Calculated properties

At the DFT-PBEsol level, YNaF<sub>4</sub>(11-20) surface (R-3m, rhombohedral) (slab thickness = 3.9 Å) shows an electron affinity (EA) of 1.7 eV.
According to r2SCAN+rVV10, a sheet of CrOCl (Pmmn) (3 layers) has an electron affinity (EA) of 4.8 eV.
According to DFT (LDA), ordered SnSe<sub>0.5</sub>Te<sub>0.5</sub>(11-20) surface (R-3m, rhombohedral) (slab thickness = 4.3 Å) has an electron affinity (EA) of 4.0 eV.
At the DFT (r2SCAN) level, A-type Lu<sub>2</sub>O<sub>3</sub>(0001) surface (P-3m1, trigonal) (slab thickness = 11.4 Å) shows an electron affinity (EA) of 2.4 eV. Experimentally, Lu2O3 (Ia-3) has an electron affinity of 2 eV.
At the rev-vdW-DF2 level, an ultrathin sheet of LiOH (P4/nmm, tetragonal) (2-layer stack) shows an electron affinity (EA) of 1.5 eV.
According to DFT-PBEsol, CuPt-ordered In<sub>0.5</sub>Ga<sub>0.5</sub>Sb(11-20) surface (slab thickness = 8.9 Å) has an electron affinity (EA) of 3.8 eV.
According to DFT (r2SCAN), zinc-blende BP(110) surface (F-43m, cubic) (slab thickness = 11.2 Å) has an electron affinity (EA) of 5.3 eV.
At the DFT (LDA) level, an ultrathin sheet of Sn<sub>2</sub>ZrS<sub>6</sub> (C2/m, monoclinic) (2-layer stack) shows an electron affinity (EA) of 6.0 eV.
According to vdW-DF-cx, cubic SnCs<sub>2</sub>Br<sub>6</sub>(111) surface (slab thickness = 6.2 Å) has an electron affinity (EA) of 4.3 eV.
At the HSE06@PBE level, alpha-PbO2-type SnO<sub>2</sub>(001) surface (Pbcn, orthorhombic) (slab thickness = 10.6 Å) shows an electron affinity (EA) of 6.8 eV. Experimentally, SnO2 (P42/mnm) has an electron affinity of 4.8 eV.
According to DFT-PBEsol, an ultrathin sheet of ordered GaSe<sub>0.5</sub>S<sub>0.5</sub> (remark: doubtful) has an electron affinity (EA) of 3.8 eV.
According to PBEsol+D3(BJ), Al<sub>3</sub>PAs<sub>2</sub>(100) surface (I-4m2, tetragonal) (slab thickness = 6.0 Å) has an electron affinity (EA) of 5.0 eV.
At the DFT-PBE level, B1 PbTe(110) surface (slab thickness = 13.9 Å) shows an electron affinity (EA) of 3.9 eV. Experiment gives PbTe (Fm-3m) an electron affinity of 4.6 eV (photoemission).
According to DFT-PBEsol, a silicon dopant on a nitrogen site in a sheet of BN (1 out of 16) (remark: doubtful) has an electron affinity (EA) of 4.6 eV.
According to DFT (LDA), the (110) surface of ZrTiO4 (C2/m) (3.7 Å film) has an electron affinity (EA) of 3.8 eV.
At the DFT (r2SCAN) level, ordered In<sub>0.75</sub>Ga<sub>0.25</sub>Te<sub>0.5</sub>Se<sub>0.5</sub>(100) surface (C2, monoclinic) (slab thickness = 8.1 Å) (remark: doubtful: the cells may differ in a second way, such as a distortion that only some of them made, so their differences needn't come from the stated change) shows an electron affinity (EA) of 4.5 eV.